How well do first-principles methods describe CsS3 (P-1)?

### Density
| source | value | notes |
|---|---|---|
| r²SCAN+rVV10 | 3.15 g/cm³ | calculated |
| HSE06 | 2.86 g/cm³ | calculated |
| PBEsol | 3.159 g/cm³ | calculated |
| PBE | 2.76 g/cm³ | calculated |
| r2SCAN | 2.98 g/cm³ | calculated |
| expt. | 3.076 g/cm³ | triclinic |

### Volume
| source | value | notes |
|---|---|---|
| PBEsol | 29.91 Å³/atom | calculated |
| r2SCAN | 31.82 Å³/atom | calculated |
| r²SCAN+rVV10 | 30.15 Å³/atom | calculated |
| HSE06 | 33.26 Å³/atom | calculated |
| PBE | 34.47 Å³/atom | calculated |
| expt. | 30.64 Å³/atom | diffraction |